rev-vdW-DF2 predicts that SnGe3Se2Te2 (space group Pm, monoclinic) ((001)-plane biaxial strain: -3%) has a volume per atom of 25.4 A^3/atom.
PBE+D3(BJ) predicts that Ga3P2As (space group P3m1, trigonal) (shear strain of +4.5% between the [11-20] and [0001] directions) has an average electron effective mass of 0.18 m0.
PET-OMat-S (machine-learned potential) gives Ni2PdCoGe4 (space group Pm, monoclinic) ((001)-plane biaxial strain: -3.6%) a ΔE vs. the undeformed cell of 22.79 meV atom⁻¹ and an avg. in-plane stress (+ = tension) of -7.157 GPa.
PBEsol predicts that GeSi2C3 (space group P6_3mc, hexagonal) (at the lattice parameters of TiSi2C3) has a directional harmonic mean hole mass ⟨1/mh*⟩⁻¹ of 0.544 m0.
PBEsol predicts that tetragonal tungstic oxide (space group P4/nmm, tetragonal) (+2.25% axial strain in the [001] direction) (remark: doubtful) has a directional harmonic mean hole mass ⟨1/mh*⟩⁻¹ of 1.615 m0 and a ΔE vs. the undeformed cell of 3.367 meV atom⁻¹.
PBEsol predicts that NbNO (space group I41md) has a computed band gap Eg of 1.03 eV. In the lab, NbNO (P21/c) shows a band gap of 2.1 eV (film).
PET-OMAD-S (machine-learned potential) gives alpha-cristobalite SiO2 (space group P41212) a volume per atom of 14.8 A^3/atom. In experiments on it, the volume is 14.35 Å³/atom (diffraction).
PET-OMat-S (machine-learned potential) gives Fe6ZrSi6 (space group Cmmm, orthorhombic) (+1.5% axial strain in the [1-100] direction) a ΔE vs. the undeformed cell of 1.559 meV atom⁻¹ and a longitudinal stress in uniaxial tension (+) or compression (−) of 2.659 GPa.
PBE predicts that a sheet of CuO (on the lattice of SnO) has a density of electronic states g(E) within roughly 0.4 eV on either side of the Fermi level of 0.468 states/eV per atom.
r2SCAN gives W4S7Se (space group P3m1, trigonal) (-2% axial strain in the [11-20] direction) (remark: doubtful) an average electron effective mass of 0.56 m0.
PBE predicts that Ga2Al2Cu7 (space group P-6m2, hexagonal) has a density of electronic states g(E) within roughly 0.4 eV on either side of the Fermi level of 0.222 states/eV per atom.
PBE predicts that cubic rubidium hexabromostannate(IV) has a D_calc of 3.839 g cm⁻³, a mean distance to the closest neighbouring atom of 2.926 angstrom, a lattice parameter a of 11.00 angstrom and a mean Sn-site bond distance (CN = 6) of 2.651 angstrom. As measured, it has a = 10.678 Å (powder X-ray diffraction).
rev-vdW-DF2 gives TaNbC2 (space group P-6m2) (P-6m2 order with 62% unlike pairs) a density of electronic states g(E) within roughly 0.4 eV on either side of the Fermi level of 0.749 states/eV per atom.
PBE gives SiGe (space group Pnma) (+1% uniaxial strain along [010]) a volume per atom of 22.2 A^3/atom.
LDA gives La4O4SSe (space group P2/m, monoclinic) a directional harmonic mean hole mass ⟨1/mh*⟩⁻¹ of 1.199 m0.
AM05 predicts that V2ScN2I (space group P-6m2, hexagonal) has a volume per atom of 13.7 A^3/atom.
PBE+U gives Co6Y2Ba4O13 (space group Fmmm, orthorhombic) a volume per atom of 14.6 A^3/atom.
PET-OMat-S (machine-learned potential) predicts that LaMnAg2 (space group P4/mmm) has a C44 of 31.50 GPa and a Voigt-Reuss-Hill Poisson ratio ν_VRH of 0.344.
PBE gives PdNiGe (space group P63/mmc) a density of electronic states g(E) within roughly 0.2 eV on either side of the Fermi level of 0.598 states/eV per atom.
MACE-MPA-0 (machine-learned potential) gives PbSiGe2 (space group P3m1) a volume per atom of 26.6 A^3/atom.
PET-OMat-S (machine-learned potential) predicts that Cu (space group Fm-3m) (at 16 GPa) has a volume per atom of 10.8 A^3/atom. Experimentally, Cu (Fm-3m) at ambient pressure has a volume of 11.81 Å³/atom (diffraction).
PBE gives 4H-zinc(II) sulfide (space group P6_3mc, hexagonal) (+1.6% (0001) biaxial strain, out-of-plane dimension fixed) a lowest zone-center optical phonon frequency (negative if imaginary) of 55.24 cm⁻¹, a mean electronic dielectric constant ε∞ of 5.990 and a zero-frequency electronic refractive index (directional average) of 2.447. As measured, unstrained ZnS (cubic, F-43m) has an electronic permittivity of 5.1 (298 K). As measured, unstrained ZnS (phase not stated) has a refractive index of 2.37 (single value).
PBE predicts that silver diphosphide (space group P2_1/c, monoclinic) has a minimum distance from Ag to its nearest neighbors of 2.503 angstrom and a longest Ag bond length in the first coordination shell of 2.834 angstrom.
LAK predicts that In5PAs3Sb (space group Cm, monoclinic) has a directional harmonic mean hole mass ⟨1/mh*⟩⁻¹ of 0.095 m0.
PBEsol predicts that SnSiGe2 (space group Pmm2) has a volume per atom of 24.8 A^3/atom.
PBE predicts that a 2D sheet of MoWSeS2Te (uniaxial strain of +1.6% parallel to the shortest primitive vector, no Poisson relaxation) (remark: doubtful) has a VBM depth below vacuum of 5.72 eV.
PET-OMat-S+D3(BJ) (machine-learned potential) predicts that In2PAs (space group F-43m, cubic) ((001)-plane biaxial strain: -2.4%) has a volume per atom of 26.4 A^3/atom.
vdW-DF-C09 predicts that murashkoite (iron(III) phosphide) (remark: doubtful) has a density of electronic states g(E) within roughly 0.2 eV on either side of the Fermi level of 0.267 states/eV per atom.
PBE+U predicts that SnCrAgO4 (space group Imma, orthorhombic) has an enthalpy of formation of -1.75 eV per atom.
HSE06 gives CdY2Se4 (space group P-6m2, hexagonal) (at 1.5 GPa) a computed band gap Eg of 1.72 eV.
PBE gives wurtzite boron antimonide a volume per atom of 18.5 A^3/atom.
PBEsol predicts that tantalum(V) oxide (space group Pmmn, orthorhombic) ((100)-plane biaxial strain: +1.5%) (remark: doubtful) has an average electron effective mass of 0.47 m0.